PET-MAD-S 1.6+D3(BJ) (machine-learned potential) run on As3Ga2In in P3m1 (remark: without LO-TO splitting) finished: highest zone-center phonon = 258 cm⁻¹
DFT-LDA run on MoSeTe in P-6m2, +2% biaxial strain in the (0001) plane (remark: without LO-TO splitting) finished: highest zone-center phonon = 327 cm⁻¹
MACE-MPA-0 (machine-learned potential) run on Zr2NbAl9 in C2/m (remark: without LO-TO splitting) finished: highest zone-center phonon = 377 cm⁻¹
GGA-PBE run on AgInSn in F-43m (remark: without LO-TO splitting) finished: highest zone-center phonon = 120 cm⁻¹
r²SCAN run on Al2O3 in R3m, under biaxial strain of +1.5% in the (0001) plane, other dimensions fixed (remark: without LO-TO splitting) finished: highest zone-center phonon = 804 cm⁻¹; vs lab value: unstrained Al2O3 (corundum, R-3c): highest zone-centre phonon = 751 cm⁻¹ (ceramic, Raman backscattering)
MACE-MPA-0 (machine-learned potential) run on Co3Ni4Al4 in P3m1 (remark: without LO-TO splitting) finished: highest zone-center phonon = 363 cm⁻¹
PET-OMat-S (machine-learned potential) run on β-N4Sn3 in P63/m (remark: without LO-TO splitting) finished: highest zone-center phonon = 734 cm⁻¹
PET-MAD-S 1.6 (machine-learned potential) run on MoNbAl4 in P2 (remark: without LO-TO splitting) finished: highest zone-center phonon = 375 cm⁻¹
DFT-LDA run on hexagonal-diamond Ge, +0.5% axial strain in the [11-20] direction (remark: without LO-TO splitting) finished: highest zone-center phonon = 297 cm⁻¹; vs lab value: unstrained Ge (4-layer polytype, P63/mmc): highest zone-centre phonon = 299 cm⁻¹ (powder, Raman)
GGA-PBEsol run on InSb in P4/mmm, under an applied pressure of 0.5 GPa (remark: without LO-TO splitting) finished: highest zone-center phonon = 148 cm⁻¹; vs lab value: InSb (zinc blende, F-43m) at ambient pressure: highest zone-centre phonon = 180 cm⁻¹ (Raman spectroscopy)
DFT-LDA run on Al2AsSb in P-4m2 (remark: without LO-TO splitting) finished: highest zone-center phonon = 360 cm⁻¹
GGA-PBEsol run on Al2Ru in Fddd, +2% uniaxial deformation along [100], cell otherwise fixed (remark: without LO-TO splitting) finished: highest zone-center phonon = 455 cm⁻¹
GGA-PBEsol run on CaF4Sr in R-3m (remark: without LO-TO splitting) finished: highest zone-center phonon = 324 cm⁻¹
MACE-MPA-0 (machine-learned potential) run on Sb2Te3, sheet (remark: without LO-TO splitting) finished: highest zone-center phonon = 172 cm⁻¹
GGA-PBEsol run on HfO7Si2Zn in C2 (remark: without LO-TO splitting) finished: highest zone-center phonon = 1119 cm⁻¹
SevenNet-0 (machine-learned potential) run on Ga3AlSb2As2 in Cm (remark: without LO-TO splitting) finished: highest zone-center phonon = 286 cm⁻¹
GGA-PBE run on GeSi in Cm, under biaxial strain of +1.6% in the (010) plane, other dimensions fixed (remark: without LO-TO splitting) finished: highest zone-center phonon = 448 cm⁻¹; vs lab value: Si0.5Ge0.5 (diamond-type random alloy, Fd-3m): highest zone-centre phonon = 490 cm⁻¹ (film, 300 K, Raman scattering)
PET-OMAD-S (machine-learned potential) run on W2Si3C5 in R3m (remark: without LO-TO splitting) finished: highest zone-center phonon = 834 cm⁻¹
GGA-PBE run on RbVCl3 in P63/mmc, +1.5% biaxial strain in the (0001) plane (remark: doubtful: the run may have ended in a false, metastable or unconverged electronic or spin state; without LO-TO splitting) finished: highest zone-center phonon = 263 cm⁻¹
GGA-PBEsol run on Al3AsP2 in Imm2, -2.25% axial strain in the [001] direction (remark: without LO-TO splitting) finished: highest zone-center phonon = 435 cm⁻¹
rigid-ion Morse (force field) run on O4SiTi in Cmmm, under biaxial strain of +1.5% in the (010) plane, other dimensions fixed (remark: without LO-TO splitting) finished: highest zone-center phonon = 919 cm⁻¹
GGA-PBE run on GaIn3Se4 in I-42m, fixed In3GaTe4 cell (remark: without LO-TO splitting) finished: highest zone-center phonon = 223 cm⁻¹
PET-OMAD-S (machine-learned potential) run on AlCNZr in P4/mmm, under biaxial strain of +1.5% in the (001) plane, other dimensions fixed (remark: without LO-TO splitting) finished: highest zone-center phonon = 570 cm⁻¹
GGA-PBE run on WSi in P-6m2 (remark: without LO-TO splitting) finished: highest zone-center phonon = 394 cm⁻¹
GGA-PBEsol run on AlAs3Ga2 in Imm2 (remark: without LO-TO splitting) finished: highest zone-center phonon = 356 cm⁻¹
r²SCAN run on AlCoMnNb in F-43m, under biaxial strain of -1.5% in the (001) plane, other dimensions fixed (remark: without LO-TO splitting) finished: highest zone-center phonon = 361 cm⁻¹
MACE-MPA-0 (machine-learned potential) run on FePb2Ru3Zn2 in I4mm (remark: without LO-TO splitting) finished: highest zone-center phonon = 190 cm⁻¹
optB88-vdW run on TlAlSSe in R3m (remark: without LO-TO splitting) finished: highest zone-center phonon = 353 cm⁻¹
rVV10 run on GaB3N2As2 in Pmm2 (remark: without LO-TO splitting) finished: highest zone-center phonon = 1378 cm⁻¹
GGA-PBE run on NbGa3 in I4/mmm, at 15 GPa (remark: without LO-TO splitting) finished: highest zone-center phonon = 281 cm⁻¹
MACE-MPA-0 (machine-learned potential) run on wurtzite AsGa in P63mc, biaxially strained by -2% in the (10-10) plane (remark: without LO-TO splitting) finished: highest zone-center phonon = 252 cm⁻¹; vs lab value: AsGa (P63mc): highest zone-centre phonon = 267 cm⁻¹ (nanostructure, Raman scattering at room temperature)
CHGNet 0.3.0+D3(BJ) (machine-learned potential) run on SSeW in P-3m1, +0.75% axial strain in the [11-20] direction (remark: without LO-TO splitting) finished: highest zone-center phonon = 385 cm⁻¹; vs lab value: SSeW (Janus 2H-type monolayer, P3m1): highest zone-centre phonon = 420 cm⁻¹ (monolayer, 298 K, Raman)